Crystal  Symmetry  Method  Theoretical bandgap [eV]  experiment
ordered Cs0.5K2.5OI  Cmmm  DFT-HSE06  2.00  -
ordered BiOI0.5Br0.5  P4mm  DFT-HSE06  2.31  BiOI0.5Br0.5 (alloy, P4/nmm): band gap = 1.86 eV (optical absorption edge)
Lu2CdS4 thiospinel  -  DFT-HSE06  2.13  band gap = 2.5 eV (powder, 300 K, optical)
ZnCo2S4  C2/m  DFT-r2SCAN  0.51  -
TlAgF3  I4/mcm  DFT-HSE06  0.00  -
KVWBr6  P312  r2SCAN+U  3.01  -
Li2MnO2  C2  r2SCAN+rVV10  1.67  -
PbPdF4  I4/mcm  DFT-HSE06  2.99  -